{"compound": "1T-HfS₂", "system": "at 1 GPa", "method": "HSE06+D3(BJ)", "volume [Å^3/atom]": 20.8}
{"compound": "orthorhombic Ba1 S2 Se2 Y2", "space_group": "#66", "method": "MACE-MPA-0 (machine-learned potential)", "volume [Å^3/atom]": 32.2}
{"compound": "rhombohedral ordered PbSe₀.₅Te₀.₅", "space_group": "#166", "method": "DFT-PBEsol", "volume [Å^3/atom]": 30.8}
{"compound": "tetragonal Br2 Cl2 Cs2 Zn1", "space_group": "#139", "method": "r2SCAN+D3(BJ)", "volume [Å^3/atom]": 32.5}
{"compound": "Zr6C", "space_group": "P-31m", "method": "DFT (r2SCAN)", "volume [Å^3/atom]": 21.3}
{"compound": "HfTiAl2", "space_group": "Cmmm", "method": "PET-OMat-S (machine-learned potential)", "volume [Å^3/atom]": 17.5}
{"compound": "hexagonal Hg1 O1", "space_group": "#186", "method": "DFT-PBEsol", "volume [Å^3/atom]": 17.3, "experimental value": "Hg1 O1 (Imm2): volume 16.13 Å³/atom (diffraction)"}
{"compound": "rhombohedral Br6 Cd1 Li2 Sn1", "space_group": "#146", "method": "PET-OMat-S (machine-learned potential)", "volume [Å^3/atom]": 28.5}
{"compound": "orthorhombic ordered Hf₂Nb₂In₀.₅Ga₀.₅", "space_group": "#65", "method": "DFT (r2SCAN)", "volume [Å^3/atom]": 19.6}
{"compound": "BaPdTe", "space_group": "Cmcm", "method": "GAM", "volume [Å^3/atom]": 31.7}
{"compound": "rhombohedral Bi1 O12 Y6", "space_group": "#148", "system": "-0.8% uniaxial strain along [0001]", "method": "DFT (r2SCAN)", "volume [Å^3/atom]": 13.9}
{"compound": "trigonal Au1 Ni1 Pd1 Sn2", "space_group": "#156", "system": "+1% biaxial strain in the (10-10) plane", "method": "DFT-PBEsol", "volume [Å^3/atom]": 18.2}
{"compound": "SrGeF6", "space_group": "R-3", "method": "hybrid DFT (HSE06)", "volume [Å^3/atom]": 18.1}
{"compound": "tetragonal Ni1 Rh1 Ta1 Zn1", "space_group": "#119", "method": "DFT (LDA)", "volume [Å^3/atom]": 13.2}
{"compound": "rhombohedral ordered Ga₀.₈Al₀.₂N", "space_group": "#160", "method": "DFT (r2SCAN)", "volume [Å^3/atom]": 11.2}
{"compound": "tetragonal Mg1 Mn4 Se2 Te3", "space_group": "#119", "method": "HISS", "volume [Å^3/atom]": 30.2}